First-principles data

RuCoNiGe6 (Imm2), (110) facet, 9.8 Å film by r²SCAN+rVV10 => density of states within about 0.2 eV of the Fermi level 0.590 states/eV per atom
Cr2O3 (R-3c) by DFT (PBEsol) => calculated widest gap near the Fermi level 1.382 eV, calculated gap between filled and empty levels 1.382 eV [measured: band gap 3.4 eV]
IrCoNi2Si4 (Pm) by DFT (PBEsol) => volume 12.4 Å³ per atom
HfTiO4 (I-4m2), (100) surface, 5.8 Å film by DFT (PBEsol) => mean distance to the nearest neighbour 1.893 Å, distance between the film's outermost nuclei 4.816 Å, shortest distance between two atoms 1.746 Å
SnGeSe2 (Pmc21) by rev-vdW-DF2 => volume 25.5 Å³ per atom
Ge3SSeTe (P3m1) by DFT (PBEsol) => calculated widest gap near the Fermi level 0.342 eV, calculated gap between filled and empty levels 0.342 eV
Re2C (P63/mmc), H(i)[0] center, 24-atom cell, C-rich by r2SCAN meta-GGA => formation energy 0.65 eV
WMoN2 (P3m1) by DFT (PBE) => lattice constant a 2.936 Å, lattice constant c 6.352 Å, density 10.78 g/cm³, mean distance to the nearest neighbour 1.993 Å, shortest distance between two atoms 1.982 Å